DFT results

Zn2Si (P-3m1) was studied in DFT-PBEsol, where its average volume per atom equals 14 Å³ per atom.
AlInPSb (Pmc21) was studied in PET-OMat-S (machine-learned potential), where its average volume per atom equals 28 Å³ per atom.
Sn2RbCsO3 (R-3m) (external pressure of 6 GPa) was studied in r2SCAN+rVV10, where its average volume per atom equals 21 Å³ per atom.
delafossite copper(I) aluminate (R-3m) (+0.8% strain applied along the [11-20] axis) was studied in PET-OMat-S (machine-learned potential), where its average volume per atom equals 10 Å³ per atom. Experiment gives unstrained CuAlO2 (R-3m) a volume of 10.04 Å³/atom (diffraction).
Within r2SCAN+SOC, Mo6B3C (Amm2) is found to have an average volume per atom of 11 Å³ per atom.
LuLa3O6 (P3m1) was studied in DFT (LDA), where its average volume per atom equals 15 Å³ per atom.
Within hybrid DFT (HSE06), Pt2NiBa2 (P-3m1) is found to have an average volume per atom of 32 Å³ per atom.
Within DFT (LDA), In4GaAsSb4 (Imm2) (-1.2% biaxial strain in the (001) plane) is found to have an average volume per atom of 31 Å³ per atom.
Within SOGGA11, InNb6Mo (Pm-3) is found to have an average volume per atom of 18 Å³ per atom.
Within MS0, RhPt3 (Pm-3m) (external pressure of 4 GPa) is found to have an average volume per atom of 14 Å³ per atom.
Within r2SCAN+rVV10, B19 IrW ((010) in-plane biaxial strain of -2.25%) is found to have an average volume per atom of 14 Å³ per atom. As measured, unstrained IrW (Pmma) has a volume of 14.78 Å³/atom (diffraction).
Ta2Hf (P-6m2) was studied in DFT (r2SCAN), where its average volume per atom equals 19 Å³ per atom.
Within DFT (LDA), Al4ScSb4P (I-4) is found to have an average volume per atom of 27 Å³ per atom.
Within rev-vdW-DF2, NaLuO2 (P63/mmc) (at 2 GPa) is found to have an average volume per atom of 13 Å³ per atom.
Within hybrid DFT (HSE06), Cu2RbFrTe2 (C2/m) is found to have an average volume per atom of 33 Å³ per atom.
Within hybrid DFT (HSE06), In2NbTi3 (P4/mmm) (external pressure of 10 GPa) is found to have an average volume per atom of 17 Å³ per atom.